Calculated properties

TmBi$_{2}$O$_{4}$Br (space group P4/mmm, tetragonal), ε$_{biax}$ = +0.75% in the (001) plane by GGA-PBEsol -> lattice parameter a 3.874 angstrom, unit-cell parameter c 9.046 angstrom, density ρ 8.939 g/cm^3, mean nearest-neighbor separation 2.399 angstrom, min. O–1NN distance 2.234 angstrom, distance from O to its farthest first-shell neighbor 2.363 angstrom; vs experiment: unstrained TmBi2O4Br (P4/mmm): a = 3.853, c = 9.137 Å (diffraction)
Ga$_{3}$AlSb$_{3}$As (space group Pm, monoclinic) by GGA-PBEsol -> aggregate compressional wave velocity V$_{P}$ 4.322 km/s, polycrystalline transverse sound velocity 2.450 km/s, Debye characteristic temperature from elastic data 269.8 K
Cs$_{2}$OsO$_{2}$F$_{4}$ (space group C2/m, monoclinic), uniaxial strain ε = +1.2% along [001] by GGA-PBEsol -> strain energy per atom 0.171 meV per atom, uniaxial stress (+ tensile, − compressive) 0.239 GPa
Ba$_{3}$Ga$_{2}$O$_{6}$ (space group I4/mmm, tetragonal) by GGA-PBEsol -> elastic stiffness coefficient c$_{13}$ 60.60 GPa, elastic stiffness coefficient c$_{33}$ 182.4 GPa, elastic stiffness coefficient c$_{44}$ 45.11 GPa, Poisson's ratio (Hill) 0.304, aggregate compressional wave velocity V$_{P}$ 5.164 km/s, polycrystalline transverse sound velocity 2.739 km/s
MgZn$_{2}$Ir (space group Fm$\bar{3}$m, cubic) by GGA-PBEsol -> D(E) averaged from about 0.2 eV below to about 0.2 eV above E$_{F}$ 0.367 states/eV per atom, average Fermi velocity 8.332 10⁵ m/s, Drude plasma energy ħω_p averaged over directions 7.108 eV, directionally averaged resistivity–mean free path product 8.705 10⁻¹⁶ Ω m²
2H-YCuO$_{2}$ (space group P6$_{3}$/mmc, hexagonal), uniaxial strain ε = -0.8% along [0001] by r²SCAN -> strain energy per atom 0.674 meV per atom, uniaxial stress (+ tensile, − compressive) -1.756 GPa
Ni$_{3}$Co$_{4}$Ge$_{2}$ (space group P$\bar{3}$m1, trigonal) by r²SCAN (remark: doubtful) -> cell volume per atom 11 A^3/atom
TiTaNb (space group I4mm, tetragonal) by GGA-PBEsol (remark: doubtful) -> intrinsic resistivity at 300 K 76 uOhm cm
BaSrSe2O6 (space group R-3) by LDA -> cell volume per atom 17 A^3/atom
ScMnFeCo$_{3}$ (space group R3m, rhombohedral) by LDA -> magnetization M 1.6 μ_B/atom
Pd$_{2}$PtSn (space group P4/mmm, tetragonal), ε$_{biax}$ = -4.5% in the (001) plane by rVV10 -> minimum optical phonon frequency ω$_{min}$ at the Γ point (imaginary modes negative) 74.73 1/cm
cadmoselite (cadmium selenide), ε$_{biax}$ = -2% in the (10$\bar{1}$0) plane by Stillinger-Weber (force field) -> cell volume per atom 27 A^3/atom; vs experiment: unstrained CdSe (P63mc): volume 28.05 Å³/atom (diffraction)
Y$_{2}$Rh$_{3}$Cu (space group R$\bar{3}$m, rhombohedral) by GGA-PBEsol -> minimum optical phonon frequency ω$_{min}$ at the Γ point (imaginary modes negative) 70.04 1/cm, phonon resistivity ρ$_{ph}$ perpendicular to c at T = 300 K 27.68 uOhm cm, c-axis electron-phonon resistivity at 300 K 27.02 uOhm cm, λ$_{ep}$ 0.374, electronic MFP λ$_{e}$ (T = 300 K) 4.523 nm
La$_{6}$IrO$_{12}$ (space group R$\bar{3}$, rhombohedral) by r²SCAN -> minimum optical phonon frequency ω$_{min}$ at the Γ point (imaginary modes negative) 84.29 1/cm
MgPb$_{2}$HgTe$_{4}$ (space group P2/m, monoclinic) by r²SCAN (remark: without LO-TO splitting) -> ω$_{max}$(Γ) 174 1/cm
Ba$_{2}$ZnAl (space group R3m, rhombohedral) by GGA-PBEsol -> ΔE$_{f}$ -0.1 eV atom⁻¹